{"formula": "hcp iridium", "case": "under 20 GPa", "xc": "PET-OMat-S (machine-learned potential)", "remark": "without LO-TO splitting", "highest zone-center phonon [cm⁻¹]": 223}
{"formula": "ScTe3", "case": "freestanding sheet", "xc": "PET-OMat-S (machine-learned potential)", "remark": "without LO-TO splitting", "highest zone-center phonon [cm⁻¹]": 222}
{"formula": "K2NiF4-type strontium orthotitanate", "case": "-1.5% biaxial strain parallel to (100)", "xc": "PET-MAD-S 1.6+D3(BJ) (machine-learned potential)", "remark": "without LO-TO splitting", "highest zone-center phonon [cm⁻¹]": 596, "experiment": "unstrained Sr2TiO4 (I4/mmm): highest zone-centre phonon 578 cm⁻¹ (powder, Raman)"}
{"formula": "Ba2BiNbO6", "sg": "Fm-3m, no. 225", "xc": "GGA-PBE", "remark": "without LO-TO splitting", "highest zone-center phonon [cm⁻¹]": 747}
{"formula": "strontium lanthanum aluminate (SrLaAlO4)", "sg": "I4mm, no. 107", "xc": "SevenNet-0 (machine-learned potential)", "remark": "without LO-TO splitting", "highest zone-center phonon [cm⁻¹]": 629}
{"formula": "TaW", "sg": "Cmmm, no. 65", "xc": "GGA-PBE", "remark": "without LO-TO splitting", "highest zone-center phonon [cm⁻¹]": 192}
{"formula": "MoSi2-type Au2Al", "case": "under 8 GPa", "xc": "SevenNet-0 (machine-learned potential)", "remark": "without LO-TO splitting", "highest zone-center phonon [cm⁻¹]": 207}
{"formula": "L10 CoNi", "case": "under 10 GPa", "xc": "SevenNet-0 (machine-learned potential)", "remark": "without LO-TO splitting", "highest zone-center phonon [cm⁻¹]": 311}